[r2SCAN] AcCo2Ni3 (Pmma, No. 51): G = 49 GPa, E = 129 GPa
[r2SCAN+U] SrFe2O5 (Pbam, No. 55): calculated minimum direct energy gap = 0.40 eV
[r2SCAN] CrGa (Pnma): cell volume per atom = 14.6 Å^3/atom [lab value: CrGa (R-3m): volume = 13.78 Å³/atom (diffraction)]
[r2SCAN+rVV10] MgSn5N4 (P2/m, No. 10): formation enthalpy = -0.10 eV per atom